Q: What does LDA give for CaPbHf₂O₆ [Amm2, #38]?
A: The theoretical E_gap is 3.18 eV.

Task: estimate the revPBE result for Ag₃Co₃Sn₂ [P4mm, #99] (remark: doubtful: it includes the strain energy of another functional's geometry).
Answer: ΔH_f 0.25 eV atom⁻¹

Task: estimate the EAM (force field) result for W₆PtAl [Pm-3, #200] (+1.5% (001) biaxial strain).
Answer: volume per atom 17.0 Å^3/atom

Q: What does SevenNet-0 (machine-learned potential) give for MoRu2IrO8 [Pmmm]?
A: The Hill-averaged shear modulus G_H is 61.09 GPa and the Hill-averaged Young's modulus is 169.7 GPa.

Q: What does PBEsol give for alpha-CTa₂?
A: The elastic modulus C13 is 152.7 GPa, the elastic modulus C33 is 522.6 GPa, the elastic modulus C44 is 136.7 GPa, the c-axis unscreened plasma energy is 3.776 eV, the direction-averaged ρλ is 22.68 10⁻¹⁶ Ω m² and the ρ_0λ within the basal plane is 23.90 10⁻¹⁶ Ω m².

Q: What does PBEsol give for AgPd₂AuIn₂ [P3m1, #156]?
A: The volume per atom is 17.1 Å^3/atom.

Task: estimate the PBE+rVV10L result for elemental bismuth (Bi) [Fm-3m, #225].
Answer: DOS at the Fermi level 0.710 states/eV per atom and mean Fermi velocity ⟨v_F⟩ 12.54 10⁵ m/s

Q: What does PBE give for CaMgTe₄ [P2₁/c, #14]?
A: The ΔH_f is -0.79 eV atom⁻¹.

Q: What does PBEsol give for ordered NiGe₀.₂₅Si₀.₇₅ [Pm, #6] (-2% (001) biaxial strain)?
A: The volume per atom is 11.9 Å^3/atom.

Q: What does PBEsol give for beta-tin-type indium monoantimonide [I-4m2, #119]?
A: The a is 5.810 Å, the c lattice constant is 3.163 Å, the ρ is 7.359 g cm⁻³, the mean nearest-neighbor separation is 3.011 Å, the minimum first-shell coordination distance d_min of In is 3.011 Å and the longest In bond length in the first coordination shell is 3.163 Å.
Experiment gives InSb (zincblende, F-43m) a density of 5.7751 g/cm³ (300 K).

Q: What does PBEsol give for hexagonal close-packed nickel?
A: The magnetization M is 0.65 μB/atom.
Experiment gives Ni (Fm-3m) a saturation moment per atom of 0.6 μB (bulk).

Q: What does PBE give for Ba2CaIrO6 [Fm-3m] (+2.4% uniaxial strain along [001]) (remark: not the ground state)?
A: The ρ is 6.549 g cm⁻³, the mean nearest-neighbor separation is 2.188 Å, the minimum first-shell coordination distance d_min of Ca is 2.261 Å, the longest Ca bond length in the first coordination shell is 2.353 Å and the average transverse strain is -0.497 %.

Q: What does r²SCAN0 give for BaSrTiSnO6 [Pmmm]?
A: The theoretical minimum vertical band gap is 5.465 eV.

Q: What does SevenNet-l3i5 (machine-learned potential) give for YAlPb [Cmcm] (remark: doubtful: it relaxed to a cell whose proportions differ from the given one's by over 8%)?
A: The lowest optical phonon frequency at Γ (imaginary shown as negative) is 55.95 cm-1.

Task: estimate the PBE result for SnSi₂C₃ [P3m1, #156] (-1% (0001) biaxial strain).
Answer: a 3.224 Å, c lattice constant 8.344 Å, ρ 4.663 g cm⁻³, mean nearest-neighbor separation 1.830 Å, minimum first-shell coordination distance d_min of Si 1.836 Å and longest Si bond length in the first coordination shell 1.975 Å

Q: What does MACE-MPA-0 (machine-learned potential) give for CaZn₅O₆ [P3m1, #156]?
A: The ΔH_f is -1.75 eV atom⁻¹.

Q: What does r2SCAN give for MgCdCu2O4 [Pm] (+1.2% shear strain between [010] and [100]) (remark: doubtful)?
A: The elastic strain energy is 0.181 meV/atom and the shear stress σ_s is 0.358 GPa.

Q: What does RPBE give for IrCoNiAl [F-43m, #216]?
A: The magnetization M is 0.57 μB/atom.

Q: What does PBE give for AuGaTe₂ [P4/nmm, #129] (+1.5% (001) biaxial strain)?
A: The lattice strain perpendicular to the (001) planes is -0.699 %.

Task: estimate the r2SCAN result for Cd₃MgSe₃Te [P3m1, #156].
Answer: volume per atom 30.0 Å^3/atom

Q: What does PBEsol give for AgInBi [Imm2, #44]?
A: The average DOS within approximately ±0.2 eV of the Fermi level is 0.437 states/eV per atom and the mean Fermi velocity ⟨v_F⟩ is 9.331 10⁵ m/s.

Q: What does PBE give for lithium hexafluorophosphate (LiPF₆) [R-3, #148]?
A: The electron effective mass is 0.84 m_e.

Task: estimate the PET-OMat-S (machine-learned potential) result for AgIn [P4/mmm, #123] (+1.2% (001) biaxial strain).
Answer: volume per atom 21.3 Å^3/atom

Task: estimate the PBE result for ordered Sn₀.₅Si₀.₅S₂ [I-4, #82].
Answer: reciprocal of the direction-averaged inverse hole effective mass 0.803 m_e

Task: estimate the PBEsol result for BaPd₂PAs [P4mm, #99].
Answer: ΔH_f -0.80 eV atom⁻¹

Q: What does PBEsol give for Co3Cu3Sn2 [Amm2] (-3% biaxial strain in the (001) plane)?
A: The theoretical E_gap is 0.00 eV.

Q: What does PBEsol give for WMo₂Si₆ [C222, #21]?
A: The longest Si bond length in the first coordination shell is 2.672 Å.

Q: What does HSE06 give for In3N2Sb [I-4m2]?
A: The theoretical E_gap is 0.00 eV.

Q: What does revTPSS give for Mg4SnSiO8 [P3m1] (+0.5% uniaxial strain along [0001])?
A: The electron effective mass is 0.41 m_e.

Q: What does GW (G0W0@PBE) give for rutile-type beryllium difluoride?
A: The theoretical E_gap is 13.24 eV.

Q: What does HSEsol give for Sr2MgMoO6 [I4/m]?
A: The theoretical minimum vertical band gap is 3.567 eV.
As measured, it has a band gap of 2.7 eV (powder, diffuse reflectance).

Task: estimate the HSE06+D3(BJ) result for Ga2SbAs [Pmm2] (+2% biaxial strain in the (001) plane) (remark: doubtful: the step to a band edge, which was taken from another method's bands, may not hold here).
Answer: theoretical minimum vertical band gap 0.215 eV
Experimentally, unstrained GaAs0.5Sb0.5 (alloy, F-43m) has a band gap of 0.81 eV.